DFT results

| Formula | Symmetry | Theory | Mean density of states in a window of roughly ±0.4 eV centred on E_F [states/eV per atom] | Maximum local spin moment [Bohr magnetons] | experiment |
|---|---|---|---|---|---|
| NpIr2 | R-3m | PBEsol | 2.167 | 3.030 | NpIr2 (Fd-3m): ordered moment 0.6 μB (polycrystal, for Np, 237Np Mössbauer hyperfine field) |